When lithium carbonate (Li2CO3) in P63/mmc is calculated with DFT-HSE06, the calculated bandgap energy is 5.8 eV. When Li2CO3 (C2/c) is measured, the optical gap is 7.5 eV (roughly, between 7.1 and 7.6 eV by the onset's assumed shape, at 295 K, by reflection electron energy loss spectroscopy).
We ran HSE06+D3 on Ti2PdS6 in P-1 and found that its cell parameter a is 3.230 Å, its b-axis lattice constant is 5.959 Å, its c is 9.650 Å, its volumetric mass density is 3.784 g/cm^3, its average nearest-neighbor distance ⟨dNN⟩ is 2.280 Å and its average interlayer distance d is 5.595 Å.
We ran DFT-HSE06 on Ba2Se3(010) surface in P-1 (9.8 Å film) and found that its ionization potential (IP) is 4.3 eV.
When Ca substituting for Rb (Ca_{Rb}) in RbLaMo2O8 in P4/nnc (1 in 4) is calculated with DFT-HSE06 (remark: doubtful: it includes the strain energy of another functional's geometry), the substitution energy E_sub is 0.4 eV.
We ran OFR2 on Ca5Ag in C2/m (remark: doubtful: it includes the strain energy of another functional's geometry) and found that its ΔEf is -0.1 eV/atom.
When In3GaNAs3(010) surface in Cm (4.0 Å film) is calculated with DFT-r2SCAN, the electron affinity χ is 3.6 eV.
We ran DFT-HSE06 on MoIr5RhGa in Pmmm and found that its ΔEf is -0.4 eV/atom.
We ran HSE12 on a neutral Sc-on-Br antisite defect (Sc_{Br}) in a sheet of scandium oxybromide (ScOBr) (24-atom cell) (remark: doubtful) and found that its electron affinity χ is 2.5 eV.
We ran evGW0@r2SCAN on TiSnS4 in P2221 and found that its calculated largest energy gap near the Fermi level is 3.067 eV and its calculated HOMO-LUMO energy gap ΔEHL is 3.067 eV.
When TaV2N in C2/m is calculated with DFT (LDA) (remark: doubtful: it includes the strain energy of another functional's geometry), the ΔEf is -1.0 eV/atom.
When La substituting for Y (La_{Y}) in beta-yttrium disilicate (1 in 6) is calculated with BLYP (remark: doubtful: it includes the strain energy of another functional's geometry), the substitution energy E_sub is 0.4 eV.
When MnAgIn2Se3S in Cm is calculated with DFT-r2SCAN, the total magnetic moment per atom is 0.5 μB/atom.
When InTiF5 in Imm2 is calculated with DFT-PBEsol (remark: without LO-TO splitting), the ω_max(Γ) is 588 cm-1.
We ran HSE12 on the (001) surface of W2Mo8Cr in C2/m (13.4 Å film) and found that its WF is 3.7 eV.
When Cd substituting for In (Cd_{In}) in ordered In0.5Ga0.5Se in Pmma (1 in 8) is calculated with r2SCAN+D3(BJ), the cell parameter a is 16.35 Å, the b-axis lattice constant is 3.903 Å, the c is 6.809 Å, the ⟨d⟩ from the doped site to its 4 NNs is 2.633 Å and the lattice volume change on a per-atom basis is -0.939 %.
We ran DFT-r2SCAN on P substituting for O (6-fold site) in A-type Y2O3 in P-3m1 (1 in 27) and found that its calculated largest energy gap near the Fermi level is 2.550 eV and its calculated HOMO-LUMO energy gap ΔEHL is 0.602 eV. In experiments on undoped Y2O3 (cubic, Ia-3), the band gap is 5.6 eV.